Calculated properties

Compound & Symmetry & Theory & Superconducting critical temperature Tc (anisotropic Migdal–Eliashberg) [K] & experimental value \\
\hline
YbPtSn & P-62m & anisotropic Eliashberg theory in PBEsol & 0.0 & - \\
PtB (platinum monoboride) & P-3m1 & anisotropic Eliashberg theory in PBEsol & 0.0 & - \\
AcTh2 & I4/mmm & anisotropic Eliashberg theory in PBEsol & 6.0 & - \\
SrSnP & P4/nmm & anisotropic Eliashberg theory in PBEsol & 0.7 & superconducting temperature = 2.3 K (by heat capacity, on a single crystal) \\
LiYPt2As2 & P63/mmc & anisotropic Eliashberg theory in PBEsol & 2.7 & - \\
BaSr2 & I4/mmm & anisotropic Eliashberg theory in PBEsol & 0.0 & - \\
Hf2ZnH2 & I4/mmm & anisotropic Eliashberg theory in PBEsol & 0.0 & - \\
Nb3Be2B2 & Immm & anisotropic Eliashberg theory in PBEsol & 0.0 & - \\
TiVC2 & R-3m & anisotropic Eliashberg theory in PBEsol & 3.3 & - \\
ScZrBeAl3 & R-3m & anisotropic Eliashberg theory in PBEsol & 0.3 & - \\
Pt2ZnGe3 & P-4m2 & anisotropic Eliashberg theory in PBEsol & 0.5 & - \\
PdCdSb & F-43m & anisotropic Eliashberg theory in PBEsol & 0.0 & - \\
ordered Ta0.5Nb0.5 & Cmmm & anisotropic Eliashberg theory in PBEsol & 11.1 & - \\
PdBiSb & P213 & anisotropic Eliashberg theory in PBEsol & 0.2 & - \\
LiRh6SiP3 & P-6m2 & anisotropic Eliashberg theory in PBEsol & 0.7 & - \\
NaSrAu4 & F-43m & anisotropic Eliashberg theory in PBEsol & 0.0 & - \\
CsCl-type YAg & - & anisotropic Eliashberg theory in PBEsol & 0.0 & superconducting temperature = 0.33 K (B2 (CsCl type)) \\
La2Mg & I4/mmm & anisotropic Eliashberg theory in PBEsol & 4.5 & - \\
LiSn & P4/mmm & anisotropic Eliashberg theory in PBEsol & 1.5 & - \\
BiPdS & P213 & anisotropic Eliashberg theory in PBEsol & 0.3 & - \\
Ca2N (dicalcium nitride) & R-3m & anisotropic Eliashberg theory in PBEsol & 0.0 & - \\
SrCuSi & P-6m2 & anisotropic Eliashberg theory in PBEsol & 0.3 & - \\
ZrNb2 & I4/mmm & anisotropic Eliashberg theory in PBEsol & 16.2 & ZrNb2 (Im-3m): superconducting temperature = 10.8 K \\
CaPt & P63/mmc & anisotropic Eliashberg theory in PBEsol & 0.0 & - \\
Ag2TlSb & P-6m2 & anisotropic Eliashberg theory in PBEsol & 0.8 & - \\
NbBS & P-3m1 & anisotropic Eliashberg theory in PBEsol & 0.4 & - \\
HfTaMo & I4mm & anisotropic Eliashberg theory in PBEsol & 7.3 & - \\
β-MgPd3 & - & anisotropic Eliashberg theory in PBEsol & 0.0 & - \\
BaSn3 & P63/mmc & anisotropic Eliashberg theory in PBEsol & 1.5 & - \\
ThCr2Si2-type BaRh2As2 & - & anisotropic Eliashberg theory in PBEsol & 1.0 & - \\
KZn2As2 & I4/mmm & anisotropic Eliashberg theory in PBEsol & 0.1 & - \\
Sc2Mg3Ru & P4/mmm & anisotropic Eliashberg theory in PBEsol & 0.0 & - \\